Simulation summary

| Formula | Symmetry | Method | Average volume per atom [Å3/atom] | observed |
|---|---|---|---|---|
| Hf₅Sn₃ | P6₃/mcm, hexagonal | DFT-r2SCAN | 22 | volume 21.79 Å³/atom (diffraction) |
| BiF₅ | P4/nbm, tetragonal | r2SCAN+D4 | 11 | BiF5 (I4/m): volume 15.26 Å³/atom (diffraction) |
| ordered Mn₂Ga₀.₅Al₀.₅ | P4/mmm, tetragonal | DFT-PBEsol | 11 | - |
| ILuS | Pmmn, orthorhombic | DFT-PBE | 37 | - |
| MgS₄Y₂ | Cmc2₁, orthorhombic | DFT-r2SCAN | 22 | - |
| Y6Co6Ni16Sn | Fm-3m | DFT-r2SCAN | 14 | - |
| CrF₄K₂ | P2₁/c, monoclinic | r2SCAN+U+rVV10 | 16 | - |
| K₆Mn₆Ni₅O₂₃ | P1, triclinic | r2SCAN+U | 13 | - |
| quadruple perovskite CaCu₃Fe₄O₁₂ | Im3̄, cubic | DFT-r2SCAN | 9 | - |
| AlCuSeTe | Pnma, orthorhombic | DFT-PBE | 28 | - |
| double perovskite Ba₂LuO₆Ta | - | DFT-HSE06 | 15 | - |
| BiIS | F4̄3m, cubic | r2SCAN+rVV10 | 37 | BiIS (Pnma): volume 29.62 Å³/atom (diffraction) |
| CrF₄K | Cmc2₁, orthorhombic | DFT-PBE | 15 | - |
| O₂Os | Pa3̄, cubic | DFT-r2SCAN | 10 | O2Os (P42/mnm): volume 10.75 Å³/atom (diffraction) |
| Cl₃Cs₂Na | P6₃/mmc, hexagonal | r2SCAN+rVV10 | 38 | - |
| HfLa₂O₅ | C2/c, monoclinic | DFT-PBE | 15 | - |
| CuFe₃S₄Ti | P4̄3m, cubic | DFT-r2SCAN | 18 | - |
| As₂Co₂K | I4/mmm, tetragonal | DFT-r2SCAN | 19 | - |
| eta-Hf₃N₂ | R3̄m, rhombohedral | r2SCAN+rVV10 | 14 | - |
| AlCoH₂O₄ | Pmc2₁, orthorhombic | r2SCAN+rVV10 | 8 | - |
| Ba₂NiSi₃ | P6̄2m, hexagonal | DFT-PBE | 27 | - |
| IrTe₂ | Pa3̄, cubic | r2SCAN+rVV10 | 23 | IrTe2 (C2): volume 23.77 Å³/atom (100 K, diffraction) |
| MnO₃Zn | R3c, rhombohedral | DFT-r2SCAN | 9 | - |
| SrNi2P4 | I4/mmm | DFT-r2SCAN | 17 | - |